Simulation summary

ScTiAuGa in P4mm by MACE-MPA-0 (machine-learned potential) => mean atomic volume 17.7 Å³ per atom
β-AuTi3 in Pm-3n, no. 223 by DFT-r2SCAN => mean atomic volume 16.4 Å³ per atom [experiment: volume = 16.54 Å³/atom (diffraction)]
TaNb2Ti2N5 in P3m1 by DFT-PBEsol => mean atomic volume 10.2 Å³ per atom
InNb5 in P4/mmm, no. 123, (001)-plane biaxial strain: +1.2% by DFT-PBEsol => mean atomic volume 18.3 Å³ per atom
CaCd2Rb2Te4 in C2/m, no. 12 by MACE-MPA-0 (machine-learned potential) => mean atomic volume 38.1 Å³ per atom
Bi2CaN6Zn3 in P1, no. 1 by r2SCANh+SOC => mean atomic volume 14.6 Å³ per atom
L21 Cu2InTi by DFT (LDA) => mean atomic volume 14.1 Å³ per atom [experiment: volume = 15.05 Å³/atom (diffraction)]
MoAs2 (molybdenum diarsenide) in C2/m, no. 12 by mBEEF => mean atomic volume 16.4 Å³ per atom [experiment: MoAs2 (C2): volume = 16.77 Å³/atom (diffraction)]
C3Si2Ti in P3m1, no. 156, at 15 GPa by PET-OMAD-S (machine-learned potential) => mean atomic volume 10.5 Å³ per atom
Cs2HISe in P21/m, no. 11 by DFT-r2SCAN => mean atomic volume 44.1 Å³ per atom
TaTi2W5 in C2/m, no. 12, (001)-plane biaxial strain: +1.5% by PET-OMAD-S (machine-learned potential) => mean atomic volume 16.0 Å³ per atom
MoS5Se3W3 in P3m1, no. 156, +0.8% axial strain in the [11-20] direction by rVV10 => mean atomic volume 19.7 Å³ per atom
F2INa in P63/mmc, no. 194 by PET-MAD-S 1.6 (machine-learned potential) => mean atomic volume 20.4 Å³ per atom
MgZr4Zn in P4/mmm by DFT-r2SCAN => mean atomic volume 21.9 Å³ per atom
Br6GePbTl2 in R3, no. 146 by DFT-PBEsol => mean atomic volume 34.5 Å³ per atom
O9Se4 in R-3, no. 148 by MACE-MPA-0+D3(BJ) (machine-learned potential) => mean atomic volume 13.3 Å³ per atom